DFT-r2SCAN gives orthorhombic Ga2InN3 [Cmc21, #36] a highest phonon frequency of 704 cm-1, a highest longitudinal phonon frequency at gamma of 704 cm-1, a mean phonon frequency of 390 cm-1, a Debye temperature of the mean phonon frequency of 748 K, a widest phonon gap of 168 cm-1 and a zero point energy of 72.5 meV/atom.
DFT-r2SCAN gives rhombohedral SrAl2O7B2 [R-3c, #167] a highest phonon frequency of 1406 cm-1, a highest longitudinal phonon frequency at gamma of 1406 cm-1, a mean phonon frequency of 539 cm-1, a Debye temperature of the mean phonon frequency of 1034 K, a widest phonon gap of 254 cm-1 and a zero point energy of 100.2 meV/atom.
r²SCAN+rVV10 predicts that orthorhombic Rb2SiAs2 [Ibam, #72] has a highest phonon frequency of 419 cm-1, a mean phonon frequency of 150 cm-1, a Debye temperature of the mean phonon frequency of 289 K, a widest phonon gap of 100 cm-1, a zero point energy of 28.0 meV/atom and an isochoric specific heat at 298 K of 0.335 J/(g K).
DFT-r2SCAN predicts that pucherite (VBiO4) has a highest phonon frequency of 905 cm-1, a highest longitudinal phonon frequency at gamma of 901 cm-1, a mean phonon frequency of 351 cm-1, a Debye temperature of the mean phonon frequency of 674 K, a widest phonon gap of 143 cm-1 and a zero point energy of 65.3 meV/atom.
r²SCAN+rVV10 predicts that BiScS3 [P21/m] has a highest phonon frequency of 380 cm-1, a highest longitudinal phonon frequency at gamma of 380 cm-1, a mean phonon frequency of 189 cm-1, a Debye temperature of the mean phonon frequency of 363 K, a widest phonon gap of 0 cm-1 and a zero point energy of 35.2 meV/atom.
r²SCAN+U predicts that Sr3FeSn2O9 [P-3m1] (remark: has imaginary modes; may be too low, without LO-TO splitting) has a highest phonon frequency of 827 cm-1.
DFT-r2SCAN gives triclinic KAuI4O12 [P1, #1] a highest phonon frequency of 830 cm-1, a highest longitudinal phonon frequency at gamma of 830 cm-1, a mean phonon frequency of 332 cm-1, a Debye temperature of the mean phonon frequency of 637 K, a widest phonon gap of 130 cm-1 and a zero point energy of 61.7 meV/atom.
DFT-r2SCAN predicts that monoclinic Ba2Sb2O5 [P21/c, #14] has a highest phonon frequency of 677 cm-1, a highest longitudinal phonon frequency at gamma of 677 cm-1, a mean phonon frequency of 247 cm-1, a Debye temperature of the mean phonon frequency of 474 K, a widest phonon gap of 63 cm-1 and a zero point energy of 46.0 meV/atom.
r²SCAN+U predicts that brownmillerite-type Co2La2O5 has a highest phonon frequency of 629 cm-1, a mean phonon frequency of 274 cm-1, a Debye temperature of the mean phonon frequency of 526 K, a widest phonon gap of 31 cm-1, a zero point energy of 50.9 meV/atom and an isochoric specific heat at 298 K of 0.398 J/(g K).
DFT-r2SCAN predicts that Y2GeO4(CO3) [P-1] has a highest phonon frequency of 1519 cm-1, a highest longitudinal phonon frequency at gamma of 1519 cm-1, a mean phonon frequency of 462 cm-1, a Debye temperature of the mean phonon frequency of 885 K, a widest phonon gap of 279 cm-1 and a zero point energy of 85.8 meV/atom.
DFT-r2SCAN gives InV3O9 [C2/c] a highest phonon frequency of 1044 cm-1 and a highest longitudinal phonon frequency at gamma of 1044 cm-1.
DFT-r2SCAN predicts that cubic Ac3CsF10 [Fm-3m, #225] has a highest phonon frequency of 467 cm-1, a highest longitudinal phonon frequency at gamma of 463 cm-1, a mean phonon frequency of 187 cm-1, a Debye temperature of the mean phonon frequency of 358 K, a widest phonon gap of 62 cm-1 and a zero point energy of 34.8 meV/atom.
DFT-r2SCAN gives K2Y4Cu4Se9 [C2/m] a highest phonon frequency of 239 cm-1, a highest longitudinal phonon frequency at gamma of 239 cm-1, a mean phonon frequency of 130 cm-1, a Debye temperature of the mean phonon frequency of 250 K, a widest phonon gap of 0 cm-1 and a zero point energy of 24.2 meV/atom.
DFT-r2SCAN gives orthorhombic AlLaO3 [Cmcm, #63] a highest phonon frequency of 909 cm-1, a mean phonon frequency of 384 cm-1, a Debye temperature of the mean phonon frequency of 737 K, a widest phonon gap of 45 cm-1, a zero point energy of 71.4 meV/atom and an isochoric specific heat at 298 K of 0.431 J/(g K).
DFT-r2SCAN gives ZrGeO4 [I41/a] a highest phonon frequency of 833 cm-1, a highest longitudinal phonon frequency at gamma of 833 cm-1, a mean phonon frequency of 415 cm-1, a Debye temperature of the mean phonon frequency of 796 K, a widest phonon gap of 11 cm-1 and a zero point energy of 77.2 meV/atom.
DFT-r2SCAN gives perovskite MgKF3 [Pm-3m, #221] a highest phonon frequency of 567 cm-1, a highest longitudinal phonon frequency at gamma of 567 cm-1, a mean phonon frequency of 265 cm-1, a Debye temperature of the mean phonon frequency of 509 K, a widest phonon gap of 0 cm-1 and a zero point energy of 49.4 meV/atom. Experiment gives it a Debye temperature of 547 K (295 K, from elastic constants, from the room-temperature average sound velocity listed by Poirier).
r²SCAN+rVV10 gives Sc4Te5Se [C2/m] (remark: may be too low, without LO-TO splitting) a highest phonon frequency of 273 cm-1.
DFT-r2SCAN gives Ba2As2O5 [P21/c] a highest phonon frequency of 765 cm-1, a highest longitudinal phonon frequency at gamma of 763 cm-1, a mean phonon frequency of 274 cm-1, a Debye temperature of the mean phonon frequency of 526 K, a widest phonon gap of 50 cm-1 and a zero point energy of 51.0 meV/atom.
r²SCAN+U predicts that NiAuF6 [R-3] has a highest phonon frequency of 615 cm-1, a highest longitudinal phonon frequency at gamma of 615 cm-1, a mean phonon frequency of 277 cm-1, a Debye temperature of the mean phonon frequency of 531 K, a widest phonon gap of 34 cm-1 and a zero point energy of 51.5 meV/atom.
r²SCAN+rVV10 gives HgCd2Se2S [Cmc21] a highest phonon frequency of 290 cm-1, a highest longitudinal phonon frequency at gamma of 290 cm-1, a mean phonon frequency of 132 cm-1, a Debye temperature of the mean phonon frequency of 254 K, a widest phonon gap of 42 cm-1 and a zero point energy of 24.6 meV/atom.
DFT-r2SCAN gives tetragonal BaLi2SiS4 [I-42m, #121] a highest phonon frequency of 551 cm-1, a highest longitudinal phonon frequency at gamma of 551 cm-1, a mean phonon frequency of 247 cm-1, a Debye temperature of the mean phonon frequency of 474 K, a widest phonon gap of 99 cm-1 and a zero point energy of 45.9 meV/atom.
DFT-r2SCAN gives cubic Ni20Mg3P6 [Fm-3m, #225] (remark: may be too low, without LO-TO splitting) a highest phonon frequency of 460 cm-1.
r²SCAN+rVV10 predicts that orthorhombic AlAgTeSe [I212121, #24] has a highest phonon frequency of 371 cm-1, a highest longitudinal phonon frequency at gamma of 368 cm-1, a mean phonon frequency of 157 cm-1, a Debye temperature of the mean phonon frequency of 301 K, a widest phonon gap of 118 cm-1 and a zero point energy of 29.2 meV/atom.
DFT-r2SCAN predicts that cubic SnV3 [Pm-3n, #223] (remark: may be too low, without LO-TO splitting) has a highest phonon frequency of 267 cm-1.
DFT-r2SCAN predicts that tetragonal AuSrF4 [I4/mcm, #140] has a highest phonon frequency of 480 cm-1, a mean phonon frequency of 210 cm-1, a Debye temperature of the mean phonon frequency of 403 K, a widest phonon gap of 38 cm-1, a zero point energy of 39.1 meV/atom and an isochoric specific heat at 298 K of 0.374 J/(g K).
DFT-r2SCAN gives rhombohedral LuKO2 [R-3m, #166] a highest phonon frequency of 530 cm-1, a highest longitudinal phonon frequency at gamma of 523 cm-1, a mean phonon frequency of 262 cm-1, a Debye temperature of the mean phonon frequency of 502 K, a widest phonon gap of 12 cm-1 and a zero point energy of 48.7 meV/atom.
DFT-r2SCAN predicts that trigonal IrGaBaO6 [P312, #149] has a highest phonon frequency of 747 cm-1.
DFT-r2SCAN gives trigonal LaLi2NaP2 [P-3m1, #164] a highest phonon frequency of 419 cm-1, a highest longitudinal phonon frequency at gamma of 419 cm-1, a mean phonon frequency of 230 cm-1, a Debye temperature of the mean phonon frequency of 441 K, a widest phonon gap of 36 cm-1 and a zero point energy of 42.8 meV/atom.
DFT-r2SCAN gives Nb2Pd3Se8 [Pbam] a highest phonon frequency of 290 cm-1, a mean phonon frequency of 169 cm-1, a Debye temperature of the mean phonon frequency of 323 K, a widest phonon gap of 0 cm-1, a zero point energy of 31.3 meV/atom and an isochoric specific heat at 298 K of 0.268 J/(g K).
r²SCAN+U predicts that monoclinic MnP2O6 [C2/c, #15] has a highest phonon frequency of 1364 cm-1, a highest longitudinal phonon frequency at gamma of 1352 cm-1, a mean phonon frequency of 512 cm-1, a Debye temperature of the mean phonon frequency of 981 K, a widest phonon gap of 110 cm-1 and a zero point energy of 95.1 meV/atom.
DFT-r2SCAN predicts that triclinic Al2MnSeS3 [P1, #1] has a highest phonon frequency of 484 cm-1, a highest longitudinal phonon frequency at gamma of 484 cm-1, a mean phonon frequency of 246 cm-1, a Debye temperature of the mean phonon frequency of 472 K, a widest phonon gap of 40 cm-1 and a zero point energy of 45.8 meV/atom.
r²SCAN+rVV10 predicts that rhombohedral AlCdSbSe [R3m, #160] has a highest phonon frequency of 365 cm-1, a highest longitudinal phonon frequency at gamma of 365 cm-1, a mean phonon frequency of 164 cm-1, a Debye temperature of the mean phonon frequency of 314 K, a widest phonon gap of 118 cm-1 and a zero point energy of 30.5 meV/atom.